Calculated properties

We ran HSE06 on the La_Ba defect (10-fold site) in Ba2V3O9 [P2_1] (1-in-4 replacement) (remark: doubtful: the run may have ended in a false, metastable or unconverged electronic or spin state) and found that its theoretical widest gap in the density of states around E_F is 1.471 eV, its theoretical energy gap between occupied and unoccupied states is 0.000 eV and its largest single-site spin moment (m_max) is 1.303 μB. We ran HSE06 on Cu2HgSiSe4 [I-42m] and found that its theoretical widest gap in the density of states around E_F is 0.928 eV and its theoretical energy gap between occupied and unoccupied states is 0.928 eV. We ran PBEsol on the (100) surface of Zr4NiGa [I422] (13.3 Å film) and found that its surface energy is 2.06 J m⁻². When the Se_P defect (site 2 of 3) in In6P3AsSb2 [Pm] (1-in-6 replacement) is calculated with SOGGA (remark: doubtful), the substitution energy is -0.26 eV. When the (10-11) surface of IrRh2In4 [R-3m] (3.8 Å film) is calculated with r2SCAN, the average DOS within approximately ±0.2 eV of the Fermi level is 0.602 states/eV per atom. We ran HSE06 on FeCoPdNi (110) [P4mm] (thickness t = 5.4 Å) and found that its magnetic moment is 1.62 μB per atom. When YbHg [Pm-3m] is calculated with BEEF-vdW, the average DOS within approximately ±0.4 eV of the Fermi level is 0.512 states/eV per atom. When Hf2Mo3Si4 (010) [P2_1/c] (thickness t = 13.4 Å) is calculated with HSE06 (remark: doubtful: it includes the strain energy of another functional's geometry), the surface energy is 2.39 J m⁻². When the neutral Co_Ni defect (next to 4 Co and 8 Fe) in Fe6Co3PtNi2 [Imm2] (supercell of 36 atoms) is calculated with r2SCAN, the average DOS within approximately ±0.4 eV of the Fermi level is 0.797 states/eV per atom, the spin polarization near E_F is -66.92 %, the total spin moment m_s of the cell is 72.25 μB and the largest single-site spin moment (m_max) is 2.922 μB. We ran BEEF-vdW on the (001) surface of Y4CTe2 [C2/m] (14.6 Å film) and found that its theoretical bandgap is 0.00 eV. Experimentally, ScTaFe4 (alloy, P63/mmc) has an ordered moment of 0.38 μB (for Fe, 1.5 K, neutron powder diffraction). When ScTaFe4 [F-43m] is calculated with BEEF-vdW, the average DOS within approximately ±0.4 eV of the Fermi level is 0.849 states/eV per atom, the spin polarization near E_F is -8.46 % and the largest single-site spin moment (m_max) is 1.957 μB. When the (11-20) surface of Y2SbTe [R-3m] (8.6 Å film) is calculated with r2SCAN, the average DOS within approximately ±0.2 eV of the Fermi level is 0.614 states/eV per atom. We ran PBEsol on Pt2AuCu [R-3m] and found that its average DOS within approximately ±0.2 eV of the Fermi level is 0.529 states/eV per atom, its average electron speed at the Fermi level is 6.645 10⁵ m/s, its arithmetic mean of the Voigt and Reuss shear moduli is 64.97 GPa, its VRH-averaged elastic modulus E is 178.0 GPa, its single-crystal elastic constant C11 is 371.9 GPa and its single-crystal elastic constant C12 is 180.4 GPa. We ran rigid-ion Morse (force field) on TiSnSi2O8 [Pmmm] (remark: doubtful: the cell and its end members may not have kept one structure) and found that its mixing energy relative to TiSiO4 and SnSiO4 in the Pmmm structure is 7.756 meV/atom. We ran HISS+SOC on TlCl2Br [Cm] and found that its electron band mass is 0.55 m_0. We ran MACE-MPA-0 (machine-learned potential) on SrAu2Sn2 [P21/m] and found that its volume per atom is 26.1 Å³/atom. Measurements on InSb (F-43m) find a volume of 33.98 Å³/atom (diffraction). When InSb [P4_2/mnm] is calculated with r2SCAN, the volume per atom is 37.2 Å³/atom. When the (11-20) surface of SrCa2Mg2Ga2 [R-3m] (12.1 Å film) is calculated with PET-OMat-S (machine-learned potential), the surface energy is 0.64 J m⁻². When ZrWSi [Fmmm] is calculated with AM05, the theoretical bandgap is 0.00 eV. We ran r2SCAN+SOC on BaZnO2 (100) [Pnma] (thickness t = 6.0 Å) and found that its E_vac − E_VBM is 3.35 eV. We ran PBEsol on Ni5AuIn2 [I4/mmm] and found that its unit cell dimension a is 5.476 Å, its c is 7.144 Å, its calculated density is 11.16 g/cm³, its average distance from each atom to its closest neighbor is 2.634 Å and its mean interatomic distance between indium and its 12 nearest neighbouring atoms is 2.669 Å. Measurements on Cu2CdSnS4 (I-42m) find a band gap of 1.24 eV (stannite, 300 K, direct, average or recommended value). When stannite Cu2CdSnS4 is calculated with LDA (VWN), the theoretical widest gap in the density of states around E_F is 0.404 eV. As measured, KInS2 (C2/c) has a volume of 27.91 Å³/atom (diffraction). We ran r2SCAN+SOC on TlSe-type KInS2 and found that its volume per atom is 25.6 Å³/atom. When IrNi2RuCu2 [C2/m] is calculated with HSE06, the volume per atom is 12.1 Å³/atom.